Sr5Sn2Sb (#140) | r²SCAN | energy above hull (E_hull): 6 meV per atom | cohesive energy per atom: 3.17 eV per atom | ρ_calc: 4.47 g/cc | formation enthalpy with spin-orbit coupling: -0.911 eV per atom
BaLaRh4 (#216) | r²SCAN | energy above hull (E_hull): 21 meV per atom
SnP3 (R-3m) | r²SCAN | energy above hull (E_hull): 12 meV per atom
Ba5TaN4F2 (#38) | r²SCAN | energy above hull (E_hull): 57 meV per atom | cohesive energy per atom: 5.05 eV per atom | formation enthalpy with spin-orbit coupling: -1.796 eV per atom
samarium monobismuthide (#225) | r2SCAN+rVV10 | energy above hull (E_hull): 0.0 meV per atom | formation enthalpy with spin-orbit coupling: -1.172 eV per atom [expt.: formation enthalpy = -215.9 kJ/mol (powder, 300 K, direct isoperibolic reaction calorimetry)]
MnOF2 (#2) | r2SCAN+U+rVV10 | energy above hull (E_hull): 165 meV per atom | ρ_calc: 2.92 g/cc
Fe5Al4Si (#123) | r²SCAN | energy above hull (E_hull): 28 meV per atom | electronic density of states at the Fermi level N(EF): 0.39 per eV per atom | bare linear specific-heat coefficient γb: 9.2 mJ/(mol K²) | ρ_calc: 5.71 g/cc
KNiCoF6 (#5) | r2SCAN+U | energy above hull (E_hull): 34 meV per atom | ρ_calc: 3.31 g/cc
VCrPd4 (#123) | r²SCAN | energy above hull (E_hull): 17 meV per atom
LaO (I-43m) | r2SCAN+rVV10 | energy above hull (E_hull): 111 meV per atom | cohesive energy per atom: 6.56 eV per atom | electronic density of states at the Fermi level N(EF): 0.39 per eV per atom | bare linear specific-heat coefficient γb: 1.86 mJ/(mol K²)
VCr3Al2 (#99) | r²SCAN | energy above hull (E_hull): 36 meV per atom
Ti4Mn3Ga (#47) | r²SCAN | energy above hull (E_hull): 34 meV per atom